DFT results

Q: What does MS0 give for Mo4GaGeC2 (P-6m2)?
A: The DOS within ~0.2 eV of EF is 0.494 states/eV per atom.

Q: What does HSE06 hybrid DFT give for orthorhombic BiInO4 (Cmmm, #65) (ε_biax = -1.5% in the (001) plane)?
A: The theoretical E_gap is 1.05 eV.

Task: estimate the RS-DDH+SOC result for rhombohedral Zn4MgSe3Te2 (R3m, #160) (ε_biax = +2% in the (0001) plane).
Answer: theoretical minimum vertical band gap 1.345 eV

Q: What does optPBE-vdW give for tetragonal Sn8TiHf3 (P422, #89)?
A: The DOS within ~0.4 eV of EF is 0.686 states/eV per atom.

Q: What does DFT (PBEsol) give for tetragonal AgNaCl2 (P-4m2, #115) (remark: without LO-TO splitting)?
A: The ω_max(Γ) is 210 cm-1.

Task: estimate the AFQMC result for zinc-blende PbTe (F-43m).
Answer: K0 25 GPa
As measured, PbTe (NaCl-type, Fm-3m) has a bulk modulus of 38.9 GPa (298 K, X-ray diffraction).

Q: What does TM give for orthorhombic NiP2 (nickel diphosphide) (Pnnm, #58)?
A: The mean atomic volume is 13.4 Å³ per atom.
Experiment gives NiP2 (C2/c) a volume of 14.59 Å³/atom (diffraction).

Q: What does r²SCAN+rVV10 give for triclinic VCaBr5Cl (P1, #1)?
A: The calculated density is 3.702 g/cm³, the mean nearest-neighbor separation is 2.474 Å, the unit cell dimension a is 6.360 Å, the lattice constant b is 6.726 Å, the unit-cell edge length c is 6.756 Å and the average of the 6 shortest interatomic distances from the V site is 2.461 Å.

Task: estimate the HSE06 hybrid DFT result for trigonal AlInLaGe2 (P3m1, #156) (at the lattice parameters of SrInAlGe2).
Answer: theoretical E_gap 0.00 eV

Q: What does PET-OMat-S (machine-learned potential) give for Y4In3GaSe2 (Pm) (+0.8% uniaxial strain along [010])?
A: The lowest Γ-point phonon frequency excluding acoustic modes (imaginary reported as negative) is 59.43 cm-1.

Q: What does HSE06 hybrid DFT give for Ti4V2C3 (P31m)?
A: The DOS within ~0.2 eV of EF is 0.794 states/eV per atom.

Q: What does r2SCAN meta-GGA give for Mg3Zr2 (R-3m) (+1% biaxial strain in the (0001) plane)?
A: The εzz (z normal to the (0001) plane) is -0.355 %.

Q: What does SOGGA11 give for BaHfP2O8 (P-3m1)?
A: The elastic stiffness constant C11 is 106.4 GPa, the elastic stiffness constant C12 is 99.78 GPa, the elastic stiffness constant C13 is 18.35 GPa, the elastic stiffness constant C33 is 46.34 GPa and the elastic stiffness constant C44 is -51.68 GPa.

Task: estimate the HSE06 hybrid DFT result for hexagonal TiSc2B6 (P6/mmm, #191) (remark: doubtful: it includes the strain energy of another functional's geometry).
Answer: formation enthalpy -0.98 eV atom⁻¹

Q: What does HSE12s give for tetragonal ZnFeY2C (P4/mmm, #123) (+2.4% strain applied along the [110] axis) (remark: without LO-TO splitting)?
A: The ω_max(Γ) is 703 cm-1.

Q: What does AM05 give for hexagonal CuIn (P63/mmc, #194) (P = 5 GPa)?
A: The DOS within ~0.2 eV of EF is 0.426 states/eV per atom and the ⟨vF⟩ is 10.53 10⁵ m/s.

Task: estimate the HSE06 hybrid DFT result for BaCaAu2Bi2 (P-3m1).
Answer: theoretical E_gap 0.00 eV

Q: What does SevenNet-0 (machine-learned potential) give for tetragonal Hf2N (dihafnium nitride) (I41/amd, #141) (at the lattice parameters of Ti2N) (remark: without LO-TO splitting)?
A: The ω_max(Γ) is 561 cm-1.

Task: estimate the M08-HX result for InAlAsBi (P-4m2).
Answer: theoretical E_gap 1.99 eV

Q: What does r²SCANh give for rhombohedral CaBaTe2 (R-3m, #166)?
A: The theoretical E_gap is 2.34 eV.

Q: What does HSE06 hybrid DFT give for SrPbCl4 (P4/mmm) (on the lattice of BaPbCl4)?
A: The theoretical minimum vertical band gap is 4.861 eV.

Q: What does r2SCAN meta-GGA give for tetragonal RbI2 (I4/mmm, #139)?
A: The formation enthalpy is -1.32 eV atom⁻¹.

Q: What does PET-MAD-S 1.6+D3(BJ) (machine-learned potential) give for tetragonal AlSc2N3 (I4/mmm, #139)?
A: The mean atomic volume is 10.3 Å³ per atom.

Q: What does HSE06+BSE give for cubic AlYF6 (Fm-3m, #225)?
A: The binding energy of the lowest Q = 0 exciton is 2.309 eV, the lowest dipole-allowed exciton energy is 8.074 eV and the index of refraction n at a wavelength of 589 nm accounting for electron-hole attraction is 1.451.